Computed values

Formula	Symmetry	Case	Functional	Remark	Result	observed
2H-MoS2	P63/mmc	-	r²SCAN+rVV10	-	calculated least direct gap 1.74 eV	-
MgGa	I4₁/a, tetragonal	-	r2SCAN	-	magnetic moment 0.00 μB per atom	-
Ta₄CoBe	I422, tetragonal	-	r2SCAN	-	volume 15.0 Å³ per atom	-
bixbyite-type Ta₂N₃	-	-	r2SCAN	-	bulk modulus 288 GPa	Ta2N3 (Pnma): bulk modulus = 319 GPa (powder, experimental bulk modulus from cited work)
Ti2ReIn	Fm-3m	-	r2SCAN	-	calculated band gap 0.00 eV	-
Na₂ZnGe₂S₆	Cc, monoclinic	-	r2SCAN	-	bulk modulus 25 GPa	-
CaBi2Se4	P2/m	(10-2) surface	r2SCAN	may be polar	surface energy 0.67 J/m²	-
beta-ZnC₂O₄	-	-	r²SCAN+rVV10	-	formation energy -1.37 eV per atom	formation enthalpy = -984.7 kJ/mol (powder)
ThAl₄C₄	I4/m, tetragonal	-	r2SCAN	-	magnetic moment 0.00 μB per atom	-
Ho₂MgTe₄	Fd3̄m, cubic	-	HSE06	4f levels left out	calculated band gap 1.26 eV	-
Ba₂Y₂Zn₈O₁₃	Cm, monoclinic	-	r2SCAN	-	volume 14.2 Å³ per atom	-
Sc₂GeS	I4₁/amd, tetragonal	-	r2SCAN	-	formation energy -1.54 eV per atom	-
Hf₈Ge(CN₂)₁₅N₂	P1, triclinic	-	r²SCANh	-	calculated band gap 3.79 eV	-
Pb₂Pa₂O₇	Cmmm, orthorhombic	-	r2SCAN	-	volume 15.5 Å³ per atom	-
Sc2Mn3Ir	C2/m	(20-1) surface	r2SCAN	-	surface energy 1.97 J/m²	-
Ag₁₆Cd₇Ge₈IrTe₈Se₂₄	P1, triclinic	-	r²SCAN+rVV10	-	volume 26.8 Å³ per atom	-